DFT results

* cubic thallium cobaltinitrite (space group Fm-3), (111) face: HSE06, as a correction to r2SCAN+rVV10 (remark: about 1.0 eV more on a face of like energy) HSE06 depth of the valence band maximum below the vacuum level 5.89 eV, electron affinity χ of the lowest-energy surface calculated with HSE06 3.28 eV
* hexagonal Sr2Pt3In4 (space group P-62m), (10-10) face: r2SCAN meta-GGA WF 3.22 eV
* trigonal NiZnSb2 (space group P-3m1): r2SCAN meta-GGA average volume per atom 19.7 Å3/atom
* cubic In4As3Se (space group Pm-3m): r2SCAN+rVV10 calculated VBM–CBM gap 0.00 eV
* tetragonal YB2C2 (space group P4/mbm): r2SCAN meta-GGA G 131 GPa, E-modulus 318 GPa; vs experimental value: shear modulus 87 GPa (polycrystal), Young's modulus 207 GPa (polycrystal)
* hexagonal LaPtInH2 (space group P6_3/mmc): r2SCAN meta-GGA average volume per atom 16.0 Å3/atom
* tetragonal BaCa7Ti8O24 (space group I-4m2): HSE06 hybrid DFT average volume per atom 11.3 Å3/atom
* trigonal Cs6Mn3Cl14 (space group P3): r2SCAN+U+rVV10 G 3 GPa, E-modulus 9 GPa
* CaTi2O5 (space group Pmmn): r2SCANh formation energy from the elements -3.42 eV/atom
* tetragonal Fe3Pd4Cu (space group P4/mmm): r2SCAN meta-GGA total magnetic moment per atom 1.35 Bohr magnetons per atom
* hexagonal SrPd3Cu2 (space group P6/mmm), (20-21) face: r2SCAN+rVV10 WF 3.87 eV
* tetragonal Sr3Ga2O6 (space group I4/mmm): DD-RSH-CAM with spin-orbit coupling calculated VBM–CBM gap 4.34 eV
* tetragonal Cd5SeS4 (space group I-4m2): r2SCAN+rVV10 G 16 GPa, E-modulus 43 GPa
* triclinic Hg8Cd3CrTe12 (space group P1), (100) face: r2SCAN+rVV10 E_surf 0.34 J m-2
* Ho6TlGa2 (space group Immm), neutral Tl vacancy, Tl-rich: r2SCAN meta-GGA ΔE_f 2.09 eV
* monoclinic Nb2NiGe2 (space group C2/m): r2SCAN meta-GGA formation energy from the elements -0.47 eV/atom
* FeAlTiO5 (space group Cm): r2SCAN+U total magnetic moment per atom 0.00 Bohr magnetons per atom
* orthorhombic Ce3Pd6Sb5 (space group Pmmn): r2SCAN meta-GGA total magnetic moment per atom 0.00 Bohr magnetons per atom
* tetragonal PtSe (space group P4_2/mmc): r2SCAN+rVV10 formation energy from the elements -0.33 eV/atom
* GdPdCu4 (space group F-43m), (111) surface: r2SCAN meta-GGA E_surf 1.49 J m-2
* trigonal BiGa8V7O24 (space group P-3m1): r2SCAN+U density ρ 5.87 g/cm^3, energy above the lowest-energy combination of other phases 72 meV per atom
* orthorhombic Fe2CoPt5 (space group Pbam), (041) face: r2SCAN meta-GGA r2SCAN energy change on adsorption of CO2 without dissociation -0.37 eV
* maslovite (BiPtTe): r2SCAN meta-GGA average volume per atom 25.3 Å3/atom
* tetragonal Ti4N5 (space group I4/m), C(i): r2SCAN meta-GGA binding energy E_b of one inserted C atom -2.30 eV, excess volume of the cell with one added C atom over the pristine cell 3.9 Å³, ΔM_tot of the cell on adding one C atom 0.00 μ_B